Calculated properties

When P63/mmc Na3Sb(0001) with a P212121 BaSiO3(001) overlayer is calculated with r²SCAN+rVV10, the work per unit area to separate the interface into two free surfaces is 0.666 J/m², the shortest interatomic distance across the interface is 2.16 Å and the interface dipole potential step ΔV is -0.352 eV.
We ran r²SCAN+rVV10 on Au(001) on a lithium niobate-type LiNbO3(11−20) substrate (remark: this method failed a lab check: a work of adhesion's change between two substrates) and found that its reversible work per unit area to separate the interface into two free surfaces is 0.680 J/m², its work of adhesion (limited to the metal's work of cohesion) is 0.679 J/m² and its angle of contact is 121 degrees.
We ran DFT-r2SCAN on CuGa3As2Se2 in P-4m2 and found that its atomic volume is 22 A^3/atom.
When Fm-3m TiN(100) with a Pnma TiSi(110) overlayer is calculated with r²SCAN+rVV10, the work per unit area to separate the interface into two free surfaces is 1.63 J/m², the shortest interatomic distance across the interface is 2.02 Å and the contact potential difference is 1.24 eV.
When Fm-3m CaF2(111) on top of C2/m Gd3BiO3(20-1), coincidence cell 2 is calculated with r²SCAN+rVV10 with HSE06 band edges (remark: 4f levels left out), the valence-band offset (CaF2 minus Gd3BiO3) is -8.42 eV and the conduction-band offset (CaF2 minus Gd3BiO3) is 0.447 eV.
When C2/c ZnSiO3(110) with a P-6m2 ZrTe(11-20) overlayer, coincidence cell 2 is calculated with r²SCAN+rVV10 (remark: this method failed a lab check: work of separation), the work per unit area to separate the interface into two free surfaces is 1.23 J/m².
We ran r²SCAN+rVV10 with HSE06 band edges on P42/nmc Zn3P2(001) on top of P-4m2 InGaAs2(001) [zincblende (100)] and found that its valence-band offset (Zn3P2 minus InGaAs2) is 0.212 eV and its conduction-band offset (Zn3P2 minus InGaAs2) is 0.824 eV.
We ran r²SCAN+rVV10 on P-4m2 InGaSb2(100) [zincblende (110)] with a R-3m PdCoO2(0001) overlayer (remark: this method failed a lab check: work of separation) and found that its work per unit area to separate the interface into two free surfaces is 2.97 J/m².
When Au(001) on Y2O3(110) (bixbyite structure) is calculated with r²SCAN+rVV10, the interfacial distance is 2.33 Å.
When R-3m NaRhO2(10-14) with a Fm-3m PbS(100) overlayer is calculated with r²SCAN+rVV10, the work per unit area to separate the interface into two free surfaces is 0.926 J/m², the shortest interatomic distance across the interface is 2.48 Å and the interface dipole potential step ΔV is 0.0215 eV.
We ran r²SCAN with HSE06 band edges on PtGe on GaP(110) (remark: this method failed a lab check: a barrier's change between two contacts on one III–V crystal; this method failed a lab check: a barrier's change between two nitrides or other such compounds on Si or Ge) and found that its Schottky barrier Φn is 1.59 eV and its Schottky barrier Φp is 0.640 eV.
We ran r²SCAN+rVV10 with HSE06 band edges on I-43d Bi4Ge3O12(110) on top of F-43m CuI(110) and found that its valence-band offset (Bi4Ge3O12 minus CuI) is -2.42 eV and its conduction-band offset (Bi4Ge3O12 minus CuI) is -0.392 eV.
We ran r²SCAN+rVV10 on Pm-3m TmAu(110) on Cm ScAl3N4(010) [wurtzite (11-20)] and found that its shortest interatomic distance across the interface is 2.14 Å and its interface dipole potential step ΔV is 0.389 eV.
We ran r²SCAN+rVV10 on Pnna BiTaO4(010) with a P42/mnm SnO2(101) overlayer and found that its work per unit area to separate the interface into two free surfaces is 1.33 J/m², its shortest interatomic distance across the interface is 2.16 Å and its interface dipole potential step ΔV is 2.32 eV.
We ran HSE06 with r²SCAN's spin-orbit shift on a Mo0.75W0.25Se2/WSTe heterobilayer and found that its calculated band gap Eg of WSTe is 1.65 eV and its calculated band gap Eg of Mo0.75W0.25Se2 is 1.78 eV.
We ran DFT-r2SCAN on tetragonal gadolinium molybdate and found that its atomic volume is 17 A^3/atom. As measured, Gd2Mo3O12 (C2/c) has a volume of 13.74 Å³/atom (300 K, diffraction).
When P63/mmc AgAlO2(10-10) with a Fm-3m Pt(110) overlayer is calculated with r²SCAN+rVV10, the shortest interatomic distance across the interface is 2.11 Å and the interface dipole potential step ΔV is 0.575 eV.
We ran r²SCAN+rVV10 on P-421m BaSe3(100) with a P42/mnm MoO2(100) overlayer (remark: this method failed a lab check: work of separation) and found that its work per unit area to separate the interface into two free surfaces is 0.985 J/m².
We ran r²SCAN+rVV10 with HSE06 band edges on P212121 BaSiO3(001) on top of P63mc InN(10-10) and found that its valence-band offset (BaSiO3 minus InN) is -2.09 eV and its conduction-band offset (BaSiO3 minus InN) is 3.68 eV.
We ran HSE06 with spin–orbit coupling on the In0.4375Ga0.5625As/In0.25Al0.75As heterojunction, (001) orientation, at the in-plane lattice constant of GaAs and found that its conduction-band offset (In0.25Al0.75As minus In0.4375Ga0.5625As) is 0.542 eV, its valence-band offset (In0.4375Ga0.5625As minus In0.25Al0.75As) is 0.464 eV, its calculated band gap Eg of In0.4375Ga0.5625As is 0.784 eV and its calculated band gap Eg of In0.25Al0.75As is 1.79 eV.
We ran r²SCAN+rVV10 with HSE06 band edges on P-1 Ca2V2O7(001) on top of F-43m GaAs(110) and found that its valence-band offset (Ca2V2O7 minus GaAs) is -3.56 eV and its conduction-band offset (Ca2V2O7 minus GaAs) is -0.358 eV.
When Pm-3m UO3(100) with a C2/m Al2O3(100) overlayer is calculated with r²SCAN+rVV10, the work per unit area to separate the interface into two free surfaces is 0.500 J/m², the shortest interatomic distance across the interface is 1.98 Å and the interface dipole potential step ΔV is 1.18 eV.
We ran r²SCAN+rVV10 with HSE06 band edges on P63mc GaN(11-20) on Pmc21 AlGaN2(100) [wurtzite (11-20)], fit 3 and found that its valence-band offset (GaN minus AlGaN2) is 0.445 eV and its conduction-band offset (GaN minus AlGaN2) is -0.744 eV.
We ran r²SCAN+rVV10 with HSE06 band edges on Cmcm TiSi2(010) on R32 Ga7Te10(01-12) (remark: this method failed a lab check: a barrier's change between two metals on one substrate) and found that its Schottky barrier Φn is 0.863 eV and its Schottky barrier Φp is 0.625 eV.